{"compound": "orthorhombic BaFe2O4", "space_group": "Ama2", "method": "r2SCAN+U+rVV10", "magnetic moment [μB per atom]": 0.00}
{"compound": "tetragonal YScCu2Zn", "space_group": "P4_2/mnm", "method": "r2SCAN meta-GGA", "volume [Å³ per atom]": 18.4}
{"compound": "rhombohedral Ba2Ni3Pd12Ag2", "space_group": "R-3m", "system": "non-spin-polarized", "method": "r2SCAN meta-GGA", "shear modulus [GPa]": 42, "Young's modulus [GPa]": 113}
{"compound": "tetragonal LiMgAlF6", "space_group": "P4_2nm", "method": "r2SCAN meta-GGA", "volume [Å³ per atom]": 10.0}
{"compound": "tetragonal LaAlSi", "space_group": "I4_1md", "method": "r2SCAN meta-GGA", "density [g/cm³]": 4.67, "energy above competing phases [meV/atom]": -56, "cohesive energy [eV/atom]": 4.81, "states at Fermi level [per eV per atom]": 0.11}
{"compound": "CsSnVSe4", "space_group": "P-1", "method": "r2SCAN+rVV10", "volume [Å³ per atom]": 32.4}
{"compound": "rhombohedral K2AgCuF6", "space_group": "R3", "method": "r2SCAN meta-GGA", "density [g/cm³]": 3.81, "energy above competing phases [meV/atom]": 80, "cohesive energy [eV/atom]": 3.54}
{"compound": "hexagonal YAgSi", "space_group": "P-62m", "method": "r2SCAN meta-GGA", "magnetic moment [μB per atom]": 0.00}
{"compound": "monoclinic CoFeHTeO6", "space_group": "Pc", "method": "r2SCAN+U", "density [g/cm³]": 5.59}
{"compound": "alpha-TiNBr", "method": "G0W0 from r2SCAN, before the exciton", "theoretical band gap by G0W0, before the exciton [eV]": 1.52}
{"compound": "tetragonal ZnSO4", "space_group": "I-4", "method": "r2SCAN meta-GGA", "volume [Å³ per atom]": 14.9, "experimental value": "ZnSO4 (Pnma): volume 11.55 Å³/atom (diffraction)"}
{"compound": "β-W", "method": "r2SCAN meta-GGA", "formation energy [eV per atom]": 0.11}
{"compound": "orthorhombic Cs2Li3GaO4", "space_group": "Ibam", "method": "HSE06 hybrid DFT", "theoretical least direct gap [eV]": 5.53, "density [g/cm³]": 4.68, "energy above competing phases [meV/atom]": -18}
{"compound": "K2NiCl6", "space_group": "Fm-3m", "system": "gap: HSE06", "method": "the Bethe-Salpeter equation (on r2SCAN's bands)", "binding energy of the lowest singlet exciton by the Bethe-Salpeter equation [eV]": 0.597, "height of the lowest singlet exciton above the lowest triplet [meV]": 294.4}
{"compound": "Hf2CuGaSb2", "space_group": "P-4m2", "method": "r2SCAN meta-GGA", "magnetic moment [μB per atom]": 0.00}
{"compound": "tetragonal KMn2PTe", "space_group": "I4mm", "method": "r2SCAN+rVV10", "volume [Å³ per atom]": 24.8}
{"compound": "monoclinic AlBO3", "space_group": "P2_1/c", "method": "r2SCAN meta-GGA", "density [g/cm³]": 3.69, "energy above competing phases [meV/atom]": 41, "cohesive energy [eV/atom]": 6.58}
{"compound": "Ni2O3", "space_group": "R-3c", "method": "r2SCAN meta-GGA", "density [g/cm³]": 6.17, "cohesive energy [eV/atom]": 4.63, "states at Fermi level [per eV per atom]": 0.32, "experimental value": "Ni2O3 (phase not stated): density 4.83 g/cm³"}
{"compound": "monoclinic Rb2FeI4", "space_group": "P2_1", "method": "r2SCAN+rVV10", "magnetic moment [μB per atom]": 0.00}
{"compound": "pyrite-type PdAs2", "system": "compare: elements", "method": "DFT-LDA", "volume in LDA [Å³ per atom]": 17.46, "formation energy in LDA [eV per atom]": -0.382, "experimental value": "volume 17.81 Å³/atom (diffraction)"}
{"compound": "Ag(BF4)F", "space_group": "P4/n", "method": "r2SCAN meta-GGA", "spin polarisation of a current along its best direction [%]": 0.0, "largest altermagnetic splitting [eV]": 0.00, "mean altermagnetic splitting [eV]": 0.000}
{"compound": "Mn2GeTcO6", "space_group": "R3", "method": "r2SCAN+U", "formation energy [eV per atom]": -1.93}
{"compound": "rhombohedral KScSe2", "space_group": "R-3m", "method": "r2SCAN meta-GGA", "volume [Å³ per atom]": 26.1}
{"compound": "monoclinic Co3OF5", "space_group": "Cm", "method": "r2SCAN meta-GGA", "density [g/cm³]": 4.91, "energy above competing phases [meV/atom]": 41, "cohesive energy [eV/atom]": 4.40}
{"compound": "tetragonal Zr4Fe4Si7", "space_group": "I4/mmm", "method": "r2SCAN meta-GGA", "volume [Å³ per atom]": 14.3, "experimental value": "volume 14.46 Å³/atom (diffraction)"}
{"compound": "rhombohedral BaAg2PbS3", "space_group": "R3m", "method": "HSE06 hybrid DFT", "formation energy [eV per atom]": -0.88}
{"compound": "orthorhombic ScFe2Sn2", "space_group": "Pbcm", "method": "DFT (PBE)", "formation energy [eV per atom]": -0.14}
{"compound": "elpasolite Rb2NaScF6", "method": "r2SCAN meta-GGA", "magnetic moment [μB per atom]": 0.00}
{"compound": "B2 PdZn", "space_group": "Pm-3m", "system": "no spin", "method": "r2SCAN meta-GGA", "volume [Å³ per atom]": 13.9, "experimental value": "PdZn (P4/mmm): volume 14.06 Å³/atom (diffraction)"}
{"compound": "NaCa2P", "space_group": "P63/mmc", "method": "r2SCAN+rVV10", "magnetic moment [μB per atom]": 0.00}
{"compound": "hexagonal SrSb2O6", "space_group": "P6_3/mcm", "method": "HSE06 hybrid DFT", "theoretical band gap [eV]": 4.69, "experimental value": "SrSb2O6 (P-31m): band gap 5.0 eV (powder, optical)"}
{"compound": "cubic MnNbF6", "space_group": "Fm-3m", "method": "r2SCAN+U+rVV10", "largest atomic moment [μB]": 4.23, "magnetisation [T]": 0.00, "lead of parallel spins over the best other order [meV per magnetic atom]": -11}